Calculated properties

MgCd3ZnTe5 (Cm) (-1% biaxial strain in the (001) plane) was studied in r2SCAN, where its calculated Eg^dir equals 1.552 eV.

KCuVN2 (No. 115) (-0.5% (001) biaxial strain) was studied in r2SCAN, where its density of states within about 0.2 eV of the Fermi energy equals 0.248 states/eV per atom.

PBr3 (P63) was studied in GLLB-SC, where its calculated Eg^dir equals 4.901 eV.

Within PBE, TaNbAsP (No. 156) is found to have a lattice parameter along the a axis of 3.368 Å, a c-axis lattice parameter of 6.837 Å, a crystallographic density Dx of 9.388 g/cc, an average distance from each atom to its closest neighbor of 2.565 Å, a d_min(As–first shell) of 2.633 Å and a maximum distance from As to its first-shell neighbors of 2.640 Å.

Within PBEsol, an ultrathin sheet of Sn2SO (in-plane εxx = εyy = -2%) (remark: doubtful) is found to have a CBM depth below vacuum of 3.69 eV.

Within PBEsol, Li3BiS3 (No. 161) is found to have an atomic volume of 19.1 Å^3/atom.

NiAs-type BaO (P63/mmc) (-0.5% biaxial strain in the (0001) plane) was studied in rigid-ion Morse (force field), where its strain energy per atom equals 0.337 meV per atom and its mean in-plane stress σ∥ (positive = tensile) equals -0.522 GPa.

TiSi2O6 (C2) was studied in PBEsol, where its lowest ω_opt(Γ) (< 0 if imaginary) equals 75.18 cm^-1, its one-third of the trace of the high-frequency dielectric tensor equals 2.885 and its isotropically averaged refractive index n(λ → ∞) equals 1.699.

HfZrTi2Ge4Si4 (No. 21) (+0.75% uniaxial strain parallel to [010]) was studied in PBEsol, where its atomic volume equals 15.8 Å^3/atom.

In the lab, Ge2Sb2Te5 (P-3m1) shows a = 4.226, c = 17.281 Å (trigonal, single crystal) and a density of 6.441 g/cm³ (trigonal, X-ray density). Within rev-vdW-DF2, hexagonal Ge2Sb2Te5 (No. 164) is found to have a lattice parameter along the a axis of 4.277 Å, a c-axis lattice parameter of 17.12 Å, a crystallographic density Dx of 6.286 g/cc, an average distance from each atom to its closest neighbor of 3.000 Å, a d_min(Ge–first shell) of 2.985 Å and a maximum distance from Ge to its first-shell neighbors of 3.008 Å.

SbIn2As3 (P-6m2) was studied in PBE, where its density of states within about 0.2 eV of the Fermi energy equals 0.471 states/eV per atom.

Within PBEsol, MnFe2Co (No. 47) (remark: doubtful: it includes the strain energy of another functional's geometry) is found to have a formation energy of 0.06 eV per atom.

InMnO3 (No. 194) was studied in HSE06 (remark: not the ground state), where its magnetization M equals 0.80 Bohr magnetons per atom.

Within r2SCAN, InBAlAs3 (No. 8) is found to have a calculated E_gap of 0.64 eV.

AuGaBi2 (No. 123) was studied in PBEsol, where its crystallographic density Dx equals 11.99 g/cc, its average distance from each atom to its closest neighbor equals 3.139 Å, its lattice parameter along the a axis equals 4.983 Å, its c-axis lattice parameter equals 3.818 Å and its average distance from the Au site to its 12 nearest neighbors equals 3.267 Å.

Within rSCAN, Sr2ScNbO6 (No. 25) is found to have an atomic volume of 13.4 Å^3/atom.

Within r2SCAN+D4, Cs2Tl2Br3Cl3 (No. 42) (-1.6% uniaxial strain parallel to [010]) is found to have an orientationally averaged effective hole mass (harmonic average) of 0.481 m_e.

CaPd5 (P6/mmm) (+1.6% biaxial strain in the (0001) plane, other dimensions held) was studied in SevenNet-0 (machine-learned potential), where its lowest ω_opt(Γ) (< 0 if imaginary) equals -43.45 cm^-1.

Mg2STe (P3m1) (+2% biaxial strain in the (0001) plane, other dimensions held) was studied in PBEsol, where its average distance from each atom to its closest neighbor equals 2.578 Å, its d_min(Te–first shell) equals 2.742 Å and its maximum distance from Te to its first-shell neighbors equals 2.842 Å.

CsAlO2 (Fd-3m) was studied in PBEsol, where its lowest ω_opt(Γ) (< 0 if imaginary) equals -47.27 cm^-1, its one-third of the trace of the high-frequency dielectric tensor equals 3.310, its isotropically averaged refractive index n(λ → ∞) equals 1.819 and its double refraction (ne − no) equals 0.000.

Within PBEsol, ScPb2AsO6 (P4/mmm) is found to have an atomic volume of 12.4 Å^3/atom.

HfSnO4 (No. 65) (+1.6% (001) biaxial strain) was studied in CHGNet 0.3.0+D3(BJ) (machine-learned potential), where its atomic volume equals 12.7 Å^3/atom.

Within PBEsol, Au3InSb (No. 10) (-1.5% uniaxial strain parallel to [001]) is found to have an atomic volume of 21.5 Å^3/atom.

Measurements on unstrained LaVO4 (monoclinic monazite, P21/c) find a band gap of 3.5 eV (powder). Within PBEsol, tetragonal LaVO4 (I41/amd) (+3% biaxial strain in the (100) plane, other dimensions held) is found to have a calculated E_gap of 2.90 eV.